{"formula": "Ca2 N2 Pt1", "sg": "I4/mmm, tetragonal", "xc": "DFT (PBEsol)", "resistivity ρ at 300 K [uOhm cm]": 33.0}
{"formula": "Cl6 Ge1 K2", "sg": "I4/m, tetragonal", "case": "[100], [001] shear strain component = +4.5%", "xc": "G0W0+BSE", "E_B of the lowest-lying direct exciton [eV]": 1.372, "first bright exciton energy E_X [eV]": 3.913, "real part of the complex refractive index at 589 nm with excitonic effects": 1.757}
{"formula": "zinc selenide (ZnSe)", "sg": "R3m, rhombohedral", "xc": "r2SCAN0", "calculated E_gap [eV]": 3.46, "experiment": "ZnSe (zincblende, F-43m): band gap 2.67 eV"}
{"formula": "Al1 Rh2 Zn1", "sg": "P4/mmm, tetragonal", "xc": "DFT (r2SCAN)", "mean density of states in a window of roughly ±0.2 eV centred on E_F [states/eV per atom]": 0.256, "average v_F [10⁵ m/s]": 7.822}
{"formula": "Ta6NiPt3", "sg": "Amm2", "case": "+0.75% biaxial strain in the (100) plane", "xc": "HSE12s", "mean density of states in a window of roughly ±0.2 eV centred on E_F [states/eV per atom]": 0.634, "E(ε) − E(0) [meV per atom]": 2.381, "half-trace of the in-plane stress tensor (compression negative) [GPa]": 3.046}
{"formula": "BaMgSF2", "sg": "P4mm", "xc": "DFT (PBEsol)", "remark": "without LO-TO splitting", "top zone-centre optical mode [1/cm]": 315}
{"formula": "Mo1 Pd5", "sg": "P6̄2m, hexagonal", "xc": "r2SCAN+SOC", "cell volume per atom [A^3/atom]": 14.8}
{"formula": "LaIrIn5", "sg": "P4/mmm", "xc": "SevenNet-l3i5 (machine-learned potential)", "cell volume per atom [A^3/atom]": 24.7}
{"formula": "F6 Sr1 Zn2", "sg": "C2/m, monoclinic", "case": "-1.2% biaxial strain parallel to (001)", "xc": "hybrid DFT (HSE06)", "calculated E_gap [eV]": 6.97}
{"formula": "Au4 Mn1", "sg": "C2/m, monoclinic", "xc": "BEEF-vdW", "remark": "not the ground state", "cell volume per atom [A^3/atom]": 18.1}
{"formula": "cubic BAs", "sg": "F-43m", "case": "at 3 GPa", "xc": "r2SCAN+D4", "remark": "without LO-TO splitting", "top zone-centre optical mode [1/cm]": 718, "experiment": "BAs (zinc blende, F-43m) at ambient pressure: highest zone-centre phonon 698 cm⁻¹ (single crystal, 294 K, Raman spectroscopy)"}
{"formula": "Cu2 Ge1 S3 Te1 Zn1", "sg": "Cm, monoclinic", "case": "[001], [010] shear strain component = +3%", "xc": "SevenNet-l3i5+D3(BJ) (machine-learned potential)", "remark": "without LO-TO splitting", "top zone-centre optical mode [1/cm]": 338}
{"formula": "titanium(IV) nitride (Ti₃N₄)", "sg": "R3̄m, rhombohedral", "case": "in the unit cell of Hf₃N₄", "xc": "mBJ", "remark": "doubtful: so small a gap may close between the k-points", "calculated E_gap [eV]": 0.09, "experiment": "unstrained Ti3N4 (phase not stated): optical gap 0.93 eV"}
{"formula": "S3 Se1 Sn4 Te4", "sg": "P3m1, trigonal", "xc": "r2SCAN+rVV10", "bulk modulus [GPa]": 31}
{"formula": "In1 La1 Se3", "sg": "P2₁/m, monoclinic", "xc": "DFT (PBEsol)", "cell volume per atom [A^3/atom]": 28.7}
{"formula": "Pd1 Sr2", "sg": "I4/mmm, tetragonal", "xc": "hybrid DFT (HSE06)", "enthalpy of formation [eV/atom]": -0.45}
{"formula": "Bi1 O8 Sb1 V2", "sg": "P2, monoclinic", "xc": "hybrid DFT (HSE06)", "highest Γ-point phonon frequency of the simulation cell [1/cm]": 941.0, "E_mix (ref. BiVO₄ and SbVO₄, both C2) [meV per atom]": 4.545}
{"formula": "Au1 F6 Mn1", "sg": "R3̄, rhombohedral", "xc": "DFT (PBEsol)", "cell volume per atom [A^3/atom]": 13.1}
{"formula": "Al1 Ga3 P2 Sb2", "sg": "R3m, rhombohedral", "xc": "rev-vdW-DF2", "remark": "doubtful: it includes the strain energy of another functional's geometry", "enthalpy of formation [eV/atom]": -0.21}
{"formula": "Cu1 In1 Ni2", "sg": "I4/mmm, tetragonal", "xc": "DFT (r2SCAN)", "cell volume per atom [A^3/atom]": 12.9}
{"formula": "Mg1 Se5 Sn4", "sg": "R3̄m, rhombohedral", "xc": "PET-OMat-S (machine-learned potential)", "remark": "without LO-TO splitting", "top zone-centre optical mode [1/cm]": 228}
{"formula": "Al1 As2 Ga5 Sb4", "sg": "P3m1, trigonal", "xc": "WC", "enthalpy of formation [eV/atom]": -0.06}
{"formula": "PbCd2ZnSe4", "sg": "Pm", "xc": "hybrid DFT (HSE06)", "lattice constant a [angstrom]": 7.443, "lattice constant b [angstrom]": 4.264, "cell parameter along the c axis [angstrom]": 7.361, "D_calc [g/cm3]": 5.818, "average nearest-neighbor distance [angstrom]": 2.595, "conventional-cell β [deg]": 96.48}
{"formula": "Ir1 Pt3", "sg": "Pmmm, orthorhombic", "xc": "r2SCAN+SOC", "mean density of states in a window of roughly ±0.2 eV centred on E_F [states/eV per atom]": 1.436, "average v_F [10⁵ m/s]": 2.892}
{"formula": "C1 O1 Zr2", "sg": "R3̄m, rhombohedral", "case": "P = 2 GPa", "xc": "DFT-LDA", "calculated E_gap [eV]": 0.00}
{"formula": "rock-salt cesium fluoride", "sg": "Fm3̄m, cubic", "case": "(001)-plane biaxial strain: +2.25%, cell clamped out of plane", "xc": "HSE06@PBE", "calculated minimum direct band gap [eV]": 7.572}
{"formula": "I4 Rb1 S1 Ta1", "sg": "C2, monoclinic", "xc": "rVV10", "cell volume per atom [A^3/atom]": 37.1}
{"formula": "RbVOCl4", "sg": "C2", "xc": "PET-OMat-S (machine-learned potential)", "remark": "doubtful: it relaxed to a cell whose proportions differ from the given one's by over 8%", "isotropic shear modulus μ (Hill approximation) [GPa]": 2.81, "Young's modulus (Voigt–Reuss–Hill average) [GPa]": 7.01, "highest Γ-point phonon frequency of the simulation cell [1/cm]": 1000, "Poisson's ratio from the Hill-averaged bulk and shear moduli": 0.246, "v_L (polycrystal) [km s⁻¹]": 1.888, "polycrystalline shear wave velocity [km s⁻¹]": 1.095}
{"formula": "Hf1 Se6 Ti2", "sg": "P3̄1m, trigonal", "xc": "vdW-DF-C09", "mean density of states in a window of roughly ±0.4 eV centred on E_F [states/eV per atom]": 0.338}
{"formula": "As3 In4 Sb1", "sg": "P4̄m2, tetragonal", "xc": "r2SCAN0", "calculated E_gap [eV]": 1.09}
{"formula": "LaScO3", "sg": "P21/m", "xc": "hybrid DFT (HSE06)", "calculated minimum direct band gap [eV]": 5.397, "experiment": "LaScO3 (Pnma): band gap 6.0 eV (onset of optical conductivity)"}
{"formula": "hafnium disulfide (HfS₂)", "sg": "P2₁/c, monoclinic", "xc": "r2SCAN+D3(BJ)-ATM", "static dielectric constant": 20.1, "experiment": "HfS2 (P-3m1): static permittivity 23.1 (in the basal plane, infrared reflectivity)"}